Simulation summary

According to DFT (PBEsol), monoclinic Hg₂Cd₄S₂Te₃Se [Cm, monoclinic] has an energy of formation of -0.35 eV per atom.

At the evGW@r2SCAN level, rorisite (CaFCl) [P4/nmm] (-2.4% biaxial strain in the (001) plane) shows a calculated band gap of 10.14 eV.

At the SOGGA level, trigonal Sn₆Ge₅Si₅ [P3m1, trigonal] (biaxial ε∥ = +2%, (0001) plane) shows an energy relative to the unstrained cell of 8.723 meV/atom and a mean in-plane stress, positive in tension of 2.726 GPa.

According to DFT-LDA, tetragonal MoB [I4₁/amd, tetragonal] (under 2 GPa pressure) has a volume of 9.9 Å³ per atom. As measured, MoB (I41/amd) at ambient pressure has a volume of 10.23 Å³/atom (diffraction).

At the PBEsol+DMFT level, monoclinic CrTi₂NbN₄ [C2/m, monoclinic] shows a largest lasting moment of a d shell in the paramagnet of 0.847 μB, a largest instantaneous moment of a d shell of 1.924 μB and a mass enhancement of the quasiparticles of 1.732.

According to MN12-SX, L12 Ni₃Fe [Pm3̄m, cubic] has a net moment of 1.39 μB per atom. In the lab, it shows a saturation moment per atom of 1.183 μB (magnetic induction).

At the DFT (PBEsol) level, Ta3Mo5 [Imm2] (+2% biaxial strain in the (100) plane, other dimensions held) shows a calculated band gap of 0.00 eV.

At the DFT (PBEsol) level, rhombohedral Sn₂Ge₁₁Si [R3m, rhombohedral] shows an energy of formation of 0.05 eV per atom.

According to HSEsol, rhombohedral Li₂MgZnN₂ [R3m, rhombohedral] has a mean electron mass of 0.23 electron masses.

At the PET-OMat-S (machine-learned potential) level, hexagonal IrGa₂Al₆ [P6̄2m, hexagonal] shows a volume of 16.8 Å³ per atom.

At the DFT (PBEsol) level, rhombohedral Pb₂ScBiO₆ [R3̄, rhombohedral] (+0.75% strain applied along the [0001] axis) shows a volume of 14.1 Å³ per atom.

At the TPSS level, gamma-TiAl (-1% strain applied along the [001] axis) shows a density of states within about 0.2 eV of the Fermi level of 0.884 states/eV per atom and a mean Fermi velocity of 3.737 10⁵ m/s.

According to PBEsol+DMFT, Cr5Ir [P4/mmm] (+1.5% biaxial strain in the (001) plane) has a largest lasting moment of a d shell in the paramagnet of 0.458 μB, a largest instantaneous moment of a d shell of 2.045 μB and a mass enhancement of the quasiparticles of 1.341.

According to DFT-LDA, rhombohedral Sc₃Ti₅N₈ [R3̄m, rhombohedral] has a density of states within about 0.4 eV of the Fermi level of 0.358 states/eV per atom.

At the HSE06+D3(BJ) level, monoclinic ZrSnSSe₃ [Cm, monoclinic] (+1.6% equibiaxial strain in (100), other strain components zero) (remark: doubtful) shows a calculated smallest direct gap of 0.593 eV.

At the DFT (PBEsol) level, orthorhombic Li₈SnSiO₈ [Amm2, orthorhombic] shows a calculated band gap of 3.33 eV.

According to r2SCAN meta-GGA, hexagonal CoPtFe₆ [P6̄m2, hexagonal] (remark: not the ground state) has a density of 9.734 g/cm³, a mean distance to the nearest neighbour of 2.537 Å, a lattice constant a of 5.122 Å, a lattice constant c of 4.424 Å and a mean distance from the Fe site to its 12 nearest neighbours of 2.612 Å.

According to r2SCAN+rVV10, RbInBiH [P3m1] has an elastic constant C33 of 21.99 GPa, an elastic constant C44 of 14.80 GPa, a Poisson's ratio (Hill average) of 0.239, a longitudinal speed of sound in a polycrystal of 2.691 km/s, a transverse speed of sound in a polycrystal of 1.575 km/s and an elastic Debye temperature of 166.8 K.

According to HSE06 hybrid DFT, cubic WRu₃ [Pm3̄m, cubic] has a calculated band gap of 0.00 eV.

At the DFT (PBEsol) level, tetragonal Sr₂ZrO₂Te₂ [I4/mmm, tetragonal] shows a bulk modulus of 60 GPa.

At the PET-MAD-S 1.6 (machine-learned potential) level, tetragonal TiPt₂Al [P4/mmm, tetragonal] (biaxial ε∥ = -3%, (001) plane) (remark: without LO-TO splitting) shows a top optical phonon of 349 cm⁻¹.

According to HSE06 hybrid DFT, orthorhombic Cd₂BiPO₆ [Cmc2₁, orthorhombic] has a volume of 13.6 Å³ per atom.

According to DFT (PBEsol), rhombohedral RbGeCl₃ [R3̄, rhombohedral] has a hole mass (harmonic mean over directions) of 5.497 m_e.

At the HSE06@PBE level, trigonal InAl₅N₆ [P3m1, trigonal] (-3% equibiaxial strain in (0001), other strain components zero) shows a calculated band gap of 2.49 eV.